When an isolated sheet of CuPbO2 is calculated with DFT (PBE), the density of states within about 0.2 eV of the Fermi level is 0.243 states/eV per atom.
When ordered Na0.5Li0.5O4Cl in Amm2, #38 (+2.4% biaxial (100) strain at constant perpendicular cell length) is calculated with DFT (PBE), the mean distance to the nearest neighbour is 1.596 Å, the shortest distance from Li to its first shell of neighbours is 2.210 Å and the longest distance from Li to its first shell of neighbours is 2.428 Å.
We ran SevenNet-0 (machine-learned potential) on an isolated sheet of Al3Se2S and found that its formation energy is -0.77 eV/atom.
We ran DFT (PBEsol) on gamma-nickel(II) orthosilicate (+2.4% biaxial strain parallel to (111)) and found that its largest spin moment on one atom is 1.559 μB and its mean in-plane stress, positive in tension is 7.716 GPa. In the lab, unstrained Ni2SiO4 (Pnma) shows an ordered moment of 2.03 μB (for Ni, 2 K, neutron powder diffraction).
We ran GFN1-xTB (tight binding) on zinc-blende GaP in F-43m (+2% uniaxial strain along [110], other dimensions held) (remark: without LO-TO splitting) and found that its highest zone-center phonon is 295 cm-1. As measured, unstrained GaP (zinc blende, F-43m) has a highest zone-centre phonon of 367 cm⁻¹ (Raman spectroscopy).
When In5P4As in R3m is calculated with SevenNet-l3i5+D3(BJ) (machine-learned potential), the bulk modulus is 66 GPa.
We ran MACE-MPA-0 (machine-learned potential) on YGa2AlN4 in Pm, #6 and found that its formation energy is -0.88 eV/atom.
We ran DFT (PBE) on ordered Ba0.5Sr0.5RuO3 in P4/mmm, #123 (-1.5% biaxial strain parallel to (001)) (remark: doubtful) and found that its spin polarisation near the Fermi level is 1.60 % and its largest spin moment on one atom is 1.236 μB.